Simulation summary

compound  symmetry  case  measured  theory  remark  result
SnSSe  Cm  -  -  PBE+D3(BJ)  -  volume 24.1 Å³ per atom
Al1 B1 N2  Cm  +0.5% isotropic strain within the (001) plane  -  DFT-PBE  -  mean electron effective mass 0.76 electron masses
strontium lead zirconium oxide Sr$_{2}$PbZrO$_{6}$  Fm-3m  at p = 7.5 GPa  -  SCAN  -  mean electron effective mass 0.38 electron masses
Fe9Pt2Ge  Cmmm  -1.5% uniaxial strain along [100], other dimensions held  -  DFT-PBE  -  mean distance to the nearest neighbour 2.554 Å; shortest distance from Pt to its first shell of neighbours 2.569 Å; longest distance from Pt to its first shell of neighbours 2.657 Å
spinel Si$_{3}$N$_{4}$  -  at p = 6 GPa  Si3N4 (P63/m) at ambient pressure: volume = 10.40 Å³/atom (295 K, diffraction)  PET-MAD-S 1.6 (machine-learned potential)  -  volume 8.1 Å³ per atom
cesium silver oxide CsAgO  I4/mmm  +1% isotropic strain within the (001) plane  -  DFT-PBE  -  computed band gap 1.41 eV
beryllium zinc selenide BeZnSe$_{2}$  P3m1  shear strain of +3% between the [0001] and [11-20] directions  -  DFT-PBE  -  mean distance to the nearest neighbour 2.305 Å; shortest distance from Se to its first shell of neighbours 2.240 Å; longest distance from Se to its first shell of neighbours 2.467 Å
Al1 As1 In1 Sb1  Pmm2  -1.2% isotropic strain within the (001) plane  -  DFT-PBE  -  energy relative to the unstrained cell 2.286 meV/atom; mean in-plane stress, positive in tension -0.942 GPa
Cl1 Cu3 S3 Te1  R3m  +0.5% isotropic strain within the (11-20) plane  -  PW91  -  computed band gap 0.67 eV
Al3P2Sb  Imm2  on the lattice of Ga3P2Sb  -  DFT-PBE  -  shear modulus (Hill average) 39.68 GPa; Young's modulus (Hill average) 99.97 GPa; Poisson's ratio (Hill average) 0.260; longitudinal speed of sound in a polycrystal 6.272 km/s; transverse speed of sound in a polycrystal 3.573 km/s
Ti  P6/mmm  -  -  DFT (r2SCAN)  -  lowest optical phonon at the zone centre (negative if imaginary) 154.4 cm⁻¹
manganese tin carbide Mn$_{3}$SnC  Pm-3m  +2.4% isotropic strain within the (111) plane  -  MACE-MPA-0 (machine-learned potential)  -  volume 12.8 Å³ per atom
hafnium titanium vanadium nitride HfTi$_{2}$V$_{2}$N$_{5}$  R-3m  under uniaxial strain of +0.8% in the [0001] direction  -  GFN1-xTB (tight binding)  doubtful: it relaxed to a cell whose proportions differ from the given one's by over 8%  energy relative to the unstrained cell 0.824 meV/atom; uniaxial stress, positive in tension 2.360 GPa
aluminum indium gallium sulfide AlIn$_{4}$GaS$_{6}$  -  sheet, cell parameters taken from AlIn$_{4}$GaSe$_{6}$  -  DFT-PBE  -  mean distance to the nearest neighbour 2.466 Å; height between the outermost atoms 4.796 Å; mean distance from the S site to its 3 nearest neighbours 2.533 Å
cadmium indium aluminum oxide CdInAlO$_{4}$  R3m  -  -  SevenNet-0 (machine-learned potential)  without LO-TO splitting  highest zone-center phonon frequency 615 cm⁻¹
CuNiSe2  P3m1  +2% biaxial strain in the (0001) plane  -  DFT (r2SCAN)  -  volume 18.8 Å³ per atom